First-principles data

DFT (PBE) gives the BiAs(100) surface [C2/m, No. 12] (10.8 Å film) a calculated band gap of 0.00 eV.
DFT (PBE) gives the (11-20) surface of Cd5SSe2Te2 [R3m] (6.7 Å film) a mean distance to the nearest neighbour of 2.640 Å, a distance between the film's outermost nuclei of 5.128 Å and a shortest distance between two atoms of 2.494 Å.
DFT (PBE) gives a neutral Sr interstitial in LiSrN [P42/mmc] (24-atom cell) a largest shift of a host atom of 1.288 Å.
DFT-LDA predicts that a neutral Ge monovacancy in GeSi3C3Sn [Cm, No. 8] (32-atom cell, from the pure elements) (remark: doubtful: it includes the strain energy of another functional's geometry) has a formation energy of 2.08 eV.
DFT-LDA gives Td-WTe2 (remark: doubtful: it includes the strain energy of another functional's geometry) a formation energy of -0.11 eV per atom. Experiment gives it a formation enthalpy of -38 kJ/mol (single crystal, 298.15 K, fluorine combustion calorimetry).
DFT (PBEsol) predicts that a Cd-for-La substitution in LaAuO2 [P63/mmc, No. 194] (25% Cd) has a calculated widest gap near the Fermi level of 1.660 eV and a calculated gap between filled and empty levels of 0.000 eV.
r2SCAN+D4 predicts that the Hg2MgS2Se(11-20) surface [P3m1, No. 156] (8.4 Å film) has a calculated smallest direct gap of 1.579 eV.
PET-OMAD-S+D3(BJ) (machine-learned potential) predicts that ordered CsPbI2.5Br0.5 [I4/mmm, No. 139] has a bulk modulus of 19 GPa.
DFT (PBE) predicts that the hexagonal close-packed Re(11-20) surface (9.6 Å film) has a calculated band gap of 0.00 eV. As measured, bulk Re (P63/mmc) has a band gap of 0 eV (a metal, no gap).
r2SCAN+D3(BJ) gives a freestanding sheet of CdI2-type MgI2 (2 layers) a mean distance to the nearest neighbour of 2.920 Å, a height between the outermost atoms of 10.24 Å and a mean spacing of the layers of 6.903 Å.
r2SCAN meta-GGA gives a Hf-for-Ta substitution (6-fold site) in NbTa2N3 [P-62c, No. 190] (1 in 12) a density of states within about 0.4 eV of the Fermi level of 0.091 states/eV per atom.
DFT (PBEsol) predicts that chalcopyrite CuBS2 (under +0.5% of biaxial strain in the (001) plane (on the ordered crystal's own axes)) has a lattice constant a of 4.963 Å and a lattice constant c of 9.004 Å. In experiments on unstrained CuBS2 (I-42d), a = 5.044, c = 8.947 Å (powder X-ray diffraction).
r2SCAN meta-GGA predicts that a neutral Mg vacancy in MgCuSn [F-43m] (24-atom cell) has a density of states within about 0.4 eV of the Fermi level of 0.375 states/eV per atom.
vdW-DF-cx gives a neutral Zn monovacancy (site 2 of 2) in Zn2CdSe3 [P63mc, No. 186] (48-atom cell) a calculated widest gap near the Fermi level of 1.065 eV and a calculated gap between filled and empty levels of 0.000 eV.
DFT-LDA gives a freestanding sheet of Al2MgS4 [R-3m, No. 166] (2 layers) a calculated band gap of 1.91 eV. Experiment gives bulk Al2MgS4 (Pnma) a band gap of 4.14 eV (single crystal, 300 K, optical energy gap).
DFT (PBEsol) predicts that a freestanding sheet of NbCrSeS3 (remark: doubtful: the cell and its end members may not have kept one structure) has an energy of mixing from CrNbSe4 and CrNbS4 as such sheets of -2.503 meV/atom.